Simulation summary

At the DFT-r2SCAN level, Ru₃Ni (P6̄m2) shows a lattice constant a of 2.677 angstrom, a lattice parameter c of 8.308 angstrom, a D_calc of 11.65 g/cm³ and a mean nearest-neighbor separation of 2.579 angstrom.
According to r²SCAN+rVV10, SnGeSeTe (P2₁/m) (+1% uniaxial strain along [010]) has a lattice constant a of 4.787 angstrom, a cell parameter along the b axis of 4.136 angstrom, a lattice parameter c of 11.41 angstrom, a D_calc of 5.849 g/cm³, a mean nearest-neighbor separation of 2.696 angstrom and a shortest center-to-vertex distance in the Te coordination polyhedron of 2.783 angstrom.
According to DFT-r2SCAN, Nb₄Ni (Fmmm) has a lattice constant a of 3.421 angstrom, a cell parameter along the b axis of 4.312 angstrom, a lattice parameter c of 22.32 angstrom, a D_calc of 8.680 g/cm³ and a mean nearest-neighbor separation of 2.652 angstrom.
At the DFT-r2SCAN level, ScVB₄ (P6/mmm) shows a lattice constant a of 3.030 angstrom, a lattice parameter c of 6.615 angstrom, a D_calc of 4.392 g/cm³ and a mean nearest-neighbor separation of 1.970 angstrom.
At the DFT-r2SCAN level, La6As2SbBi3 (C2/m) (at 1.5 GPa) shows a lattice constant a of 19.85 angstrom, a cell parameter along the b axis of 4.542 angstrom, a lattice parameter c of 9.124 angstrom, a D_calc of 7.192 g/cm³, a mean nearest-neighbor separation of 3.158 angstrom and a shortest center-to-vertex distance in the La coordination polyhedron of 3.104 angstrom.
According to DFT-r2SCAN, CuGaC₄N₄ (P4̄3m) has a lattice constant a of 5.811 angstrom, a D_calc of 2.009 g/cm³, a mean nearest-neighbor separation of 1.311 angstrom, a shortest center-to-vertex distance in the Cu coordination polyhedron of 1.926 angstrom and a maximum distance from Cu to its first-shell neighbors of 1.926 angstrom. Experimentally, CuGaC4N4 (P-43m) has a = 5.729 Å (X-ray powder diffraction).
According to DFT-r2SCAN, Y₆Ge₃Se₂S (C2/m) (+1.5% biaxial strain in the (001) plane) has a lattice constant a of 7.222 angstrom, a cell parameter along the b axis of 12.51 angstrom, a lattice parameter c of 7.090 angstrom, a D_calc of 5.189 g/cm³, a mean nearest-neighbor separation of 2.897 angstrom and a shortest center-to-vertex distance in the S coordination polyhedron of 2.944 angstrom.
At the DFT-r2SCAN level, HfCu₂ (P6/mmm) shows a lattice constant a of 4.224 angstrom, a lattice parameter c of 2.874 angstrom, a D_calc of 11.43 g/cm³ and a mean nearest-neighbor separation of 2.569 angstrom.
According to DFT-HSE06, Pb₆SSe₅ (C2/m) (-0.5% biaxial strain in the (100) plane) has a lattice constant a of 7.547 angstrom, a cell parameter along the b axis of 12.96 angstrom, a lattice parameter c of 7.482 angstrom, a D_calc of 8.032 g/cm³, a mean nearest-neighbor separation of 3.032 angstrom and a shortest center-to-vertex distance in the Se coordination polyhedron of 3.058 angstrom.
At the DFT-r2SCAN level, LuCuSi (P6₃/mmc) shows a lattice constant a of 4.064 angstrom, a lattice parameter c of 7.282 angstrom, a D_calc of 8.501 g/cm³ and a mean nearest-neighbor separation of 2.554 angstrom. Measurements on it find a = 4.13, c = 7.04 Å (diffraction).
At the DFT-PBEsol level, CaCd2As2 (P-3m1) shows a lattice constant a of 4.378 angstrom, a lattice parameter c of 7.082 angstrom, a D_calc of 5.858 g/cm³ and a mean nearest-neighbor separation of 2.761 angstrom. As measured, it has a = 4.391, c = 7.184 Å and a density of 5.74 g/cm³ (CaAl2Si2 type, X-ray density, X-ray diffraction).
At the DFT-r2SCAN level, TaMo₂CrN₂ (P4mm) shows a lattice constant a of 3.061 angstrom, a lattice parameter c of 7.611 angstrom, a D_calc of 10.55 g/cm³, a mean nearest-neighbor separation of 2.111 angstrom and an average distance d_avg from Cr to the 5 nearest atoms of 2.160 angstrom.
According to DFT-HSE06, chalcopyrite ZnSiN₂ (+1% biaxial strain in the (110) plane) has a lattice constant a of 4.457 angstrom, a lattice parameter c of 8.371 angstrom, a D_calc of 4.853 g/cm³, a mean nearest-neighbor separation of 1.824 angstrom, a shortest center-to-vertex distance in the Si coordination polyhedron of 1.750 angstrom and a maximum distance from Si to its first-shell neighbors of 1.754 angstrom.
According to DFT-r2SCAN, Hf₃ZrTi₂Au₃Cu₃ (Cmm2) (+1.2% uniaxial strain along [001]) has a lattice constant a of 4.694 angstrom, a cell parameter along the b axis of 14.08 angstrom, a lattice parameter c of 6.292 angstrom, a D_calc of 12.01 g/cm³, a mean nearest-neighbor separation of 2.738 angstrom and a shortest center-to-vertex distance in the Hf coordination polyhedron of 2.748 angstrom.
According to r²SCAN+rVV10, SrTlSCl (R3m) has a lattice constant a of 4.251 angstrom, a lattice parameter c of 23.21 angstrom, a D_calc of 4.931 g/cm³, a mean nearest-neighbor separation of 2.958 angstrom and an average distance d_avg from Sr to the 6 nearest atoms of 2.935 angstrom.
At the DFT-PBEsol level, LaErIr₂Al (C2) (remark: doubtful: a label or description may not fit the structure that was computed) shows a lattice constant a of 7.078 angstrom.
At the DFT-r2SCAN level, Hf₃PbO₈ (Immm) shows a lattice constant a of 6.530 angstrom, a cell parameter along the b axis of 6.873 angstrom, a lattice parameter c of 6.914 angstrom, a D_calc of 9.318 g/cm³, a mean nearest-neighbor separation of 2.092 angstrom and a shortest center-to-vertex distance in the Hf coordination polyhedron of 2.083 angstrom.
At the DFT-r2SCAN level, In4NAs3 (P3m1) (at 6 GPa) shows a lattice constant a of 4.010 angstrom, a lattice parameter c of 13.31 angstrom, a D_calc of 6.253 g/cm³, a mean nearest-neighbor separation of 2.407 angstrom, a shortest center-to-vertex distance in the In coordination polyhedron of 2.137 angstrom and a maximum distance from In to its first-shell neighbors of 2.579 angstrom.
According to DFT-HSE06, ScCuO₂ (C2/m) has a lattice constant a of 5.591 angstrom, a cell parameter along the b axis of 3.228 angstrom, a lattice parameter c of 6.001 angstrom, a D_calc of 4.534 g/cm³, a mean nearest-neighbor separation of 1.908 angstrom and an average distance d_avg from Cu to the 2 nearest atoms of 1.837 angstrom.
According to r²SCAN+D3(BJ), HfTeSe (C2/m) (-1.5% biaxial strain in the (100) plane) has a lattice constant a of 14.54 angstrom, a cell parameter along the b axis of 3.813 angstrom, a lattice parameter c of 6.581 angstrom, a D_calc of 7.711 g/cm³, a mean nearest-neighbor separation of 2.724 angstrom and a shortest center-to-vertex distance in the Te coordination polyhedron of 2.876 angstrom.
At the DFT-r2SCAN level, Ge2N2O (Imm2) (+0.8% biaxial strain in the (001) plane) shows a lattice constant a of 3.095 angstrom, a cell parameter along the b axis of 9.305 angstrom, a lattice parameter c of 4.844 angstrom, a D_calc of 4.507 g/cm³, a mean nearest-neighbor separation of 1.792 angstrom and a shortest center-to-vertex distance in the Ge coordination polyhedron of 1.764 angstrom.
According to DFT-r2SCAN, MgHg₃S₂Te₂ (R3m) (-2% biaxial strain in the (0001) plane) has a lattice constant a of 4.314 angstrom, a lattice parameter c of 43.90 angstrom, a D_calc of 6.658 g/cm³, a mean nearest-neighbor separation of 2.627 angstrom, a shortest center-to-vertex distance in the S coordination polyhedron of 2.521 angstrom and a maximum distance from S to its first-shell neighbors of 2.613 angstrom.
According to DFT-HSE06, SrMg2Bi2 (I4/mmm) has a lattice constant a of 4.562 angstrom, a lattice parameter c of 14.90 angstrom, a D_calc of 5.934 g/cm³, a mean nearest-neighbor separation of 3.106 angstrom, a shortest center-to-vertex distance in the Sr coordination polyhedron of 3.719 angstrom and a maximum distance from Sr to its first-shell neighbors of 3.719 angstrom.
According to DFT-r2SCAN, Mn₂Co₃Al (Cmmm) has a lattice constant a of 3.993 angstrom, a cell parameter along the b axis of 11.99 angstrom, a lattice parameter c of 2.855 angstrom, a D_calc of 7.619 g/cm³, a mean nearest-neighbor separation of 2.447 angstrom and a shortest center-to-vertex distance in the Al coordination polyhedron of 2.454 angstrom.